compound	space group	method	remark	result	observed
NaSmP<sub>2</sub>S<sub>6</sub>	P2<sub>1</sub>/c	revPBE	-	lattice parameter along the a axis 12.388 Å; unit cell dimension b 7.493 Å; cell parameter along the c axis 11.353 Å; interaxial angle β 112.44 degrees	-
B2 RhGa	Pm-3m	LAK	-	lattice parameter along the a axis 3.045 Å	a = 3.01 Å (CsCl type)
Cr2GeC MAX phase	P63/mmc	SCAN	-	modulus of elasticity in shear (isotropic) 90.3 GPa; Young's modulus of a randomly oriented polycrystal 221 GPa; Poisson's ratio of a randomly oriented polycrystal 0.226; elastic modulus C<sub>11</sub> 264 GPa; elastic modulus C<sub>12</sub> 105 GPa; elastic modulus C<sub>13</sub> 64.4 GPa	shear modulus 80 GPa (211 MAX phase), Young's modulus 200 GPa (polycrystal), Poisson's ratio 0.29 (211 MAX phase)
pyrite-type MnS<sub>2</sub>	-	revPBE+D3	D3 may have made this false	average volume per atom 14.8 Å3/atom	volume 18.76 Å³/atom (diffraction)